DFT results

HSE gives HfTi4S10 (space group C2/m) (-1.6% biaxial strain in the (001) plane) a calculated minimum direct band gap of 0.788 eV.
GGA-PBEsol predicts that cubic Ti₆IrBi (space group #200) (biaxial ε_∥ = +1%, (001) plane) has a DOS within ~0.2 eV of E_F of 1.107 states/eV per atom, an energy relative to the unstrained structure of 2.610 meV per atom and an average in-plane stress (tensile positive) of 2.442 GPa.
GW (G0W0 from r²SCAN) gives tetragonal Li₂SrSiO₄ (space group #121) a calculated bandgap energy of 7.79 eV.
GGA-PBEsol gives tetragonal LiAu (space group #123) (superlattice with 3/3 periodicity) a DOS within ~0.4 eV of E_F of 0.287 states/eV per atom.
PET-MAD-S 1.6 (machine-learned potential) gives TaPt5 (space group Cmmm) a lowest zone-center optical phonon frequency (negative if imaginary) of 86.70 cm^-1.
HSE predicts that CsCl-type RuSi has a cell volume per atom of 12.2 Å³/atom.
PBEsol+DMFT gives rhombohedral FeInF₆ (space group #148) (remark: not the ground state) a largest local d moment surviving at long times in the paramagnet of 4.804 μ_B and a largest instantaneous d-shell magnetic moment of 4.823 μ_B.
BLYP gives orthorhombic Na₂Pd₃O₄ (space group #71) a cell volume per atom of 13.2 Å³/atom.
HSE predicts that PbS (space group P4/nmm) has a calculated bandgap energy of 1.13 eV. Measurements on PbS (Fm-3m) find a band gap of 0.42 eV (300 K).
DFT-LDA gives YLuCo2 (space group Pm) (remark: doubtful: it includes the strain energy of another functional's geometry) a mixing enthalpy with respect to Cmcm YCo and Cmcm LuCo of 2.589 meV per atom.
rVV10 gives monoclinic BiSeI (space group #12) (same cell size and shape as BiSI) a calculated minimum direct band gap of 1.107 eV. Measurements on BiSeI (Pnma) find a smallest direct gap of 1.39 eV (film, room-temperature photoluminescence peak).
MACE-MPA-0 (machine-learned potential) gives monoclinic Ca₃IrC₄ (space group #12) (remark: without LO-TO splitting) a highest optical phonon frequency at Γ of 1628 cm^-1.
DFT-LDA predicts that chalcopyrite CuInSe2 (space group I-42d) has a cell volume per atom of 23.7 Å³/atom. In the lab, it shows a volume of 24.30 Å³/atom (293 K, diffraction).
GGA-PBEsol predicts that tetragonal KGaTe₂ (space group #122) has a cell volume per atom of 35.2 Å³/atom.
AM05 predicts that cubic LaYCuZn (space group #216) (same cell size and shape as LaYAgZn) has a calculated bandgap energy of 0.00 eV.
HSE gives orthorhombic In₂SnTeO₈ (space group #65) an a of 6.642 Å, a b of 6.967 Å, a lattice parameter c of 6.396 Å, a crystal density of 6.777 g/cm3, an average distance from each atom to its closest neighbor of 1.966 Å and a minimum first-shell coordination distance d_min of Sn of 1.973 Å.
r²SCAN gives orthorhombic Ir₂PdZn₃ (space group #65) a cell volume per atom of 13.6 Å³/atom.
optB88-vdW predicts that tetragonal Zn₄Ag₄Ge (space group #139) has a DOS within ~0.2 eV of E_F of 0.272 states/eV per atom.
r²SCAN gives rhombohedral In₃GaP₂Sb₂ (space group #160) (biaxial ε_∥ = +2.4%, (0001) plane) a lowest zone-center optical phonon frequency (negative if imaginary) of 32.89 cm^-1.
MACE-MPA-0 (machine-learned potential) predicts that Ga2Al2P3Sb (space group R3m) (+4.5% shear strain between [0001] and [1-100]) (remark: without LO-TO splitting) has a highest optical phonon frequency at Γ of 434 cm^-1.
rVV10 gives trigonal ZrWS₃Se (space group #156) an E_form of -1.01 eV/atom.
HSE gives cubic Li₃P (space group #223) a calculated bandgap energy of 1.76 eV.
r²SCANh gives orthorhombic Pb₄ZnS₄Te (space group #44) a cell volume per atom of 33.4 Å³/atom.
rVV10 predicts that monoclinic W₂Se₂STe (space group #8) has a VRH shear modulus G of 32.38 GPa, a VRH Young's modulus of 79.59 GPa, a highest Γ-point phonon frequency of the simulation cell of 379.4 cm^-1, a mixing enthalpy with respect to Imm2 W₂S₃Te and Imm2 W₂Se₃Te of 7.407 meV per atom and a Voigt-Reuss-Hill Poisson ratio ν_VRH of 0.229.
GGA-PBEsol gives Si3Ge5 (space group R3m) (remark: without LO-TO splitting) a highest optical phonon frequency at Γ of 469 cm^-1.
HSE gives wolframite-type ScNbO₄ (uniaxial [001] strain of +1%) a calculated bandgap energy of 5.17 eV. When unstrained ScNbO4 (monoclinic wolframite-type, P2/c) is measured, the band gap is 4.8 eV (powder, UV-vis diffuse reflectance).
HSE gives Ca10CuAg (space group I4/mmm) (+2.4% biaxial strain in the (110) plane, other dimensions held) a DOS within ~0.4 eV of E_F of 0.833 states/eV per atom, an energy relative to the unstrained structure of 6.667 meV per atom and an average in-plane stress (tensile positive) of 1.090 GPa.
DFT-LDA gives Heusler Fe₂GaV (biaxial ε_∥ = -2.25%, (001) plane) a lowest zone-center optical phonon frequency (negative if imaginary) of 209.7 cm^-1.
HSE predicts that Ag2CuSbSe4 (space group I-4) has an E_form of -0.24 eV/atom.
HSE predicts that tetragonal TaRhPtZn (space group #119) has a lowest zone-center optical phonon frequency (negative if imaginary) of 131.6 cm^-1.
PBEsol+SOC predicts that rhombohedral RuCuBi₂O₆ (space group #146) (remark: not the ground state) has a largest absolute orbital contribution to an atom's magnetic moment of 0.026 μ_B.
HSE gives orthorhombic In₃Ga₂P₃As₂ (space group #44) (biaxial ε_∥ = +2%, (001) plane) a calculated minimum direct band gap of 1.053 eV, an energy relative to the unstrained structure of 6.243 meV per atom and an average in-plane stress (tensile positive) of 1.995 GPa.